GeBi6Te10 (R-3m, no. 166) / r2SCAN+D3(BJ) / heat of formation -0.2 eV/atom; vs experiment: formation enthalpy = -312.8 kJ/mol (powder, 298 K, EMF of concentration cells)
Pb5Ge3O8 (I4mm, no. 107) / HSE06 (remark: doubtful: it includes the strain energy of another functional's geometry) / heat of formation -1.1 eV/atom